Simulation summary

formula  symmetry  case  method  remark  result  lab value
CdCl2-type NiCl2  -  pressure: 1.5 GPa  PET-OMat-S+D3(BJ) (machine-learned potential)  without LO-TO splitting  maximum zone-center phonon frequency (no LO-TO splitting) 270 cm⁻¹  -
β-Si3N4  -  -1.2% equibiaxial strain in (0001)  MACE-MPA-0+D3(BJ) (machine-learned potential)  without LO-TO splitting  maximum zone-center phonon frequency (no LO-TO splitting) 1034 cm⁻¹  unstrained Si3N4 (P63/m): highest zone-centre phonon 1047 cm⁻¹ (Raman)
PbSiSb2  R3m, #160  pressure: 1 GPa  LDA  -  volume per atom 28 A^3/atom  -
GaB2As3  Imm2, #44  -  PBE  without LO-TO splitting  maximum zone-center phonon frequency (no LO-TO splitting) 625 cm⁻¹  -
AlGaAsSb  P3m1, #156  uniaxially strained by +1% along [1-100], zero transverse strain  SevenNet-0+D3(BJ) (machine-learned potential)  -  E(ε) − E(0) 0.681 meV atom⁻¹; uniaxial tensile stress (negative in compression) 0.841 GPa  -
K2S3  Cmc21  -1.5% biaxial strain in the (001) plane  PBEsol  -  longest K–X distance (X = first-shell neighbor) 3.564 Å; lattice strain Δd/d_0 of the (001) planes 1.313 %  -
GeSi5  I-4m2, #119  -  r2SCANh  -  calculated min. direct gap 1.245 eV  -
Ru3MoTa2Si3  Amm2, #38  -  PBEsol  -  D(E) averaged from about 0.2 eV below to about 0.2 eV above E_F 0.668 states/eV per atom  -
AlBNP  P3m1, #156  -  PBEsol  -  a 3.155 Å; c-axis length 5.306 Å; ρ 3.005 g/cm^3; mean nearest-neighbour distance 1.766 Å; minimum first-shell coordination distance d_min of B 1.593 Å; longest B–X distance (X = first-shell neighbor) 1.593 Å  -
trigonal Se  P3221  -  PBE+D3(BJ)  -  volume per atom 24 A^3/atom  volume 27.26 Å³/atom (diffraction)
NaO  P42/mmc  -  r2SCAN  -  volume per atom 16 A^3/atom  NaO (P-62m): volume 12.40 Å³/atom (diffraction)
AgCoB2  Amm2, #38  -  PBEsol  doubtful: it includes the strain energy of another functional's geometry  formation enthalpy 0.3 eV/atom  -
FeCoB2  Amm2, #38  -  PBE  -  total magnetic moment per atom 0.2 μ_B/atom  -
InNi2Ti  Fm-3m, #225  under biaxial strain of +1.5% in the (001) plane, other dimensions fixed  LAK  -  calculated energy band gap 0.0 eV  -
YSeH  P-6m2, #187  under biaxial strain of +1.5% in the (0001) plane, other dimensions fixed  GW (G₀W₀@LDA)  -  calculated min. direct gap 2.850 eV  -
CdSbTe3  C2/m, #12  -  PBE+D3(BJ)  -  formation enthalpy 0.0 eV/atom  -
In4ZnMgO8  F-43m, #216  -  PW91  -  volume per atom 13 A^3/atom  -
Ni3Pt3Fe2  P4mm, #99  +2% equibiaxial strain in (001)  PBE  -  calculated energy band gap 0.0 eV  -
zincblende Si0.5Sn0.5  -  -  LAK  -  volume per atom 28 A^3/atom  -
GaAl2Sb3  Imm2  +2% uniaxial strain along [010]  AM05  -  electron effective mass m* 0.05 m_e  -
SnMg2SiN4  I-4, #82  -  MACE-MPA-0 (machine-learned potential)  -  volume per atom 13 A^3/atom  -
La2O2Se  P-3m1  -3% biaxial strain in the (0001) plane  PBE  -  lattice strain Δd/d_0 of the (0001) planes 2.499 %  -
Ba2AgSi3  Fddd  -  PBE  -  longest Ba–X distance (X = first-shell neighbor) 3.616 Å  -
AlMgNaSe3  C2/c, #15  -  MACE-MPA-0 (machine-learned potential)  -  min. optical phonon freq. at Γ (imag. as negative) -109.7 cm⁻¹  -